When Lu2Ge2O7 in P41212 is calculated with B3LYP, the volume is 13.0 Å³ per atom. In experiments on it, the volume is 12.43 Å³/atom (diffraction). When TcSb in P2₁3 is calculated with r²SCAN, the volume is 18.1 Å³ per atom. We ran optB86b-vdW on BiSe2 in C2/m and found that its volume is 27.6 Å³ per atom. We ran r²SCAN+rVV10 on Mg4SbTe2I in I-42m and found that its volume is 34.4 Å³ per atom. When Mo2Tc2C3 in C2/m is calculated with r²SCAN, the volume is 11.6 Å³ per atom. We ran r²SCAN+rVV10 on AgBiS₂ in Pnma and found that its volume is 24.6 Å³ per atom. Experiment gives AgBiS2 (P-3m1) a volume of 22.79 Å³/atom (diffraction). We ran r²SCAN+U+rVV10 on CuNbO3 in C2/m and found that its volume is 13.4 Å³ per atom. Experimentally, it has a volume of 13.54 Å³/atom (diffraction). When Dy2Ge2O7 in P41212 is calculated with PBEsol, the volume is 13.0 Å³ per atom. We ran r²SCAN+rVV10 on Bi₂In₃S₇ in Cmc2₁ and found that its volume is 24.5 Å³ per atom. When V4Tc in I4/m is calculated with r²SCAN, the volume is 13.3 Å³ per atom. We ran HSE06 on TeO₃ in Pnma and found that its volume is 11.8 Å³ per atom. As measured, TeO3 (R-3c) has a volume of 11.27 Å³/atom (diffraction). When BeGa₂SnAs₄ in I-42m is calculated with r²SCAN, the volume is 22.5 Å³ per atom. When CaCu₁₅ZnGa₁₅Te₃₂ in P1 is calculated with HSEsol, the volume is 27.1 Å³ per atom. We ran r²SCAN on PbTi3O7 in C2/c and found that its volume is 12.0 Å³ per atom. When Ta₈CuAu₃ in Pmmm is calculated with r²SCAN, the volume is 17.2 Å³ per atom. We ran r²SCAN on CsAlO(TeO₃) in Pnma and found that its volume is 18.5 Å³ per atom.